DFT results

Crystal  Space group  Functional  Volume [Å3/atom]  observed
C15 Pt2La  Fd-3m, no. 227  HSE06+D3  18.8  volume 19.63 Å³/atom (diffraction)
eta-Sn4Au  Ccce, no. 68  BLYP  28.9  Sn4Au (Aea2): volume 24.84 Å³/atom (diffraction)
orthorhombic CrCs2O4  Pnma, no. 62  AM05  21.8  volume 20.71 Å³/atom (diffraction)
monoclinic CsSbS2  P2_1/c, no. 14  r2SCAN+rVV10  32.1  volume 32.64 Å³/atom (diffraction)
vulcanite CuTe  -  MS2  22.7  volume 21.37 Å³/atom (diffraction)
orthorhombic IrS2  Pnma, no. 62  r2SCAN-L  17.1  volume 16.54 Å³/atom (diffraction)
orthorhombic Sn3MgCs2Se8  P2_12_12_1, no. 19  PBEsol  32.9  volume 33.29 Å³/atom (293 K, diffraction)
BaLa2In2S7  Pbam  PBE  25.1  -
hexagonal InTbO3  P6_3cm, no. 185  AM05  14.0  volume 14.14 Å³/atom (273 K, diffraction)
wurtzite GaN  -  revPBE+D3  11.5  volume 11.52 Å³/atom (diffraction)
In2HgS4 thiospinel  -  BLYP  25.7  volume 22.57 Å³/atom (diffraction)
lawrencite (FeCl2)  R-3m  vdW-DF2  22.9  volume 21.91 Å³/atom (diffraction)